Simulation summary

formula	symmetry	system	measured	theory	remark	result
antifluorite Rb2Te	Fm-3m	-	-	DFT-PBEsol	doubtful	hole mass (harmonic mean over directions) 2.163 m_e
zinc-blende Si0.5Ge0.5	-	-0.5% biaxial strain parallel to (001)	-	CHGNet 0.3.0 (machine-learned potential)	-	volume 22.1 Å³ per atom
zinc-blende ZnTe	-	-3.6% biaxial strain parallel to (001)	unstrained ZnTe (F-43m): volume 28.08 Å³/atom (diffraction)	DFT-PBEsol	-	volume 27.0 Å³ per atom
β-Sn	-	-	volume 27.05 Å³/atom (diffraction)	DFT-r2SCAN	-	volume 27.6 Å³ per atom